{"formula": "MoAl2", "sg": "I4/mmm", "xc": "LDA (VWN)+SOC", "theoretical electronic band gap [eV]": 0.00, "experimental value": "MoAl2 (phase not stated): band gap 0 eV (metallic, no gap)"}
{"formula": "Li7NbO6", "sg": "R3", "case": "+1% biaxial strain in the (0001) plane", "xc": "HSE06@PBE", "theoretical electronic band gap [eV]": 5.79}
{"formula": "α-Si3N4", "sg": "P31c", "case": "-2.4% biaxial strain in the (0001) plane, other dimensions held", "xc": "GFN1-xTB (tight binding)", "theoretical electronic band gap [eV]": 5.16, "experimental value": "unstrained Si3N4 (P31c): optical gap 5.6 eV (powder, diffuse reflectance edge)"}
{"formula": "Rb2KScF6", "sg": "I4/m", "xc": "DFT-r2SCAN", "theoretical electronic band gap [eV]": 7.54}
{"formula": "B2NAs", "sg": "P3m1", "case": "at 2 GPa", "xc": "GFN1-xTB (tight binding)", "theoretical electronic band gap [eV]": 0.00}
{"formula": "Nb3Mo3PtAl", "sg": "R3", "case": "+2% uniaxial strain along [0001]", "xc": "DFT-PBE", "theoretical electronic band gap [eV]": 0.00}
{"formula": "InGaPAs", "sg": "P3m1", "xc": "GLLB-SC", "theoretical electronic band gap [eV]": 0.55}
{"formula": "GeBr4", "sg": "P-43m", "case": "+4.5% biaxial strain in the (001) plane", "xc": "HSE06@PBE", "theoretical electronic band gap [eV]": 3.69}
{"formula": "BiSbGa2Te6", "case": "2D form, +1.5% biaxial strain in its plane", "xc": "WC", "theoretical electronic band gap [eV]": 0.40}
{"formula": "orthorhombic perovskite CsCaI3", "xc": "PBE0@PBE", "theoretical electronic band gap [eV]": 5.46}
{"formula": "Si3C5", "sg": "P-43m", "case": "-2.25% biaxial strain in the (001) plane", "xc": "GW (G₀W₀@PBE)", "theoretical electronic band gap [eV]": 1.92}
{"formula": "Sb4S3SeTe2", "case": "2D form, +2% uniaxial strain along a shortest lattice vector", "xc": "DFT-HSE06", "theoretical electronic band gap [eV]": 1.01}
{"formula": "Si8C7Ge", "sg": "Pm", "case": "+1% biaxial strain in the (001) plane", "xc": "DFT-PBE", "theoretical electronic band gap [eV]": 0.00}
{"formula": "α-Hg2MoO4", "xc": "PBE0@PBE", "theoretical electronic band gap [eV]": 3.28}
{"formula": "Sr2TiSnO6", "sg": "Fm-3m", "case": "on the lattice of Ba2TiSnO6", "xc": "DFT-PBEsol", "theoretical electronic band gap [eV]": 2.58}
{"formula": "Zr2Ga6C", "sg": "Fm-3m", "case": "on the lattice of Ti2Ga6C", "xc": "DFT-PBEsol", "theoretical electronic band gap [eV]": 0.00}
{"formula": "wurtzite GaAs", "sg": "P6_3mc", "case": "+0.75% uniaxial strain along [0001]", "xc": "GW (G₀W₀@PBE)", "theoretical electronic band gap [eV]": 1.09, "experimental value": "unstrained GaAs (zincblende, F-43m): band gap 1.43 eV"}
{"formula": "antifluorite Li2O", "case": "at 12 GPa", "xc": "GW (G₀W₀@LDA)", "theoretical electronic band gap [eV]": 8.08, "experimental value": "Li2O (Fm-3m) at ambient pressure: optical gap 6.6 eV (optical absorption)"}
{"formula": "orthorhombic tridymite (SiO2)", "sg": "C222_1", "case": "-1% uniaxial strain along [100]", "xc": "DFT-PBEsol", "theoretical electronic band gap [eV]": 5.52, "experimental value": "unstrained SiO2 (amorphous, fused silica): band gap 9.0 eV (298 K)"}
{"formula": "Ga3AlN2P2", "sg": "Cm", "case": "-2.4% uniaxial strain along [010], other dimensions held", "xc": "DFT (LDA)", "theoretical electronic band gap [eV]": 0.00}
{"formula": "CdZnSSe", "sg": "P3m1", "xc": "HSE06@PBE", "theoretical electronic band gap [eV]": 2.29, "experimental value": "Cd0.5Zn0.5S0.5Se0.5 (wurtzite, P63mc): band gap 2.43 eV (film, 300 K, optical transmission)"}
{"formula": "AgI", "sg": "Fm-3m", "xc": "PBE+D3", "theoretical electronic band gap [eV]": 0.75, "experimental value": "AgI (cubic): band gap 2.8 eV"}
{"formula": "Na6SbBi", "sg": "P-6m2", "xc": "HSEsol", "theoretical electronic band gap [eV]": 0.55}
{"formula": "Pt2AuAg", "sg": "P2/m", "case": "+0.75% biaxial strain in the (001) plane", "xc": "DFT-PBEsol", "theoretical electronic band gap [eV]": 0.00}